Calculated properties

Formula  Symmetry  Case  experiment  Functional  Remark  top zone-centre optical mode [cm⁻¹]
alpha-WC  -  +1% biaxial strain in the (0001) plane  -  SevenNet-0 (machine-learned potential)  without LO-TO splitting  456
antifluorite Li₂O  -  +0.75% shear strain between [001] and [110]  unstrained Li2O (antifluorite, Fm-3m): highest zone-centre phonon 520 cm⁻¹ (powder, Raman spectroscopy)  PBEsol  without LO-TO splitting  536
TaV₂ Laves phase  Fd3̄m  -  -  r²SCAN  without LO-TO splitting  355
rocksalt NbC  Fm3̄m  at 5 GPa  NbC (Fm-3m) at ambient pressure: zone-centre TO phonon 17 THz, or 567 cm⁻¹ (zone-centre optical mode, TO and LO not distinguished)  PBEsol  without LO-TO splitting  558
L11 PtCu  R-3m  -  -  LDA  without LO-TO splitting  260
zinc-blende ZnS  F-43m  -1.2% biaxial strain in the (001) plane  unstrained ZnS (F-43m): highest zone-centre phonon 277.5 cm⁻¹ (16 K, Raman scattering)  Stillinger-Weber (force field)  without LO-TO splitting  478
K3Sb  P63/mmc  -  -  PBEsol  without LO-TO splitting  133
HfGeO4  Cmmm  -  -  PET-OMat-S (machine-learned potential)  without LO-TO splitting  772
ordered ZnSe₀.₅Te₀.₅  P4̄m2  -  -  PET-OMAD-S (machine-learned potential)  without LO-TO splitting  195
B₂NP  P3m1  +1.5% biaxial strain in the (0001) plane  -  PBEsol  without LO-TO splitting  962
KLaS₂  R3̄m  +4.5% biaxial strain in the (0001) plane, other dimensions held  -  PBEsol  without LO-TO splitting  216
HfZr₂N₃  P3̄m1  -  -  SevenNet-0 (machine-learned potential)  without LO-TO splitting  489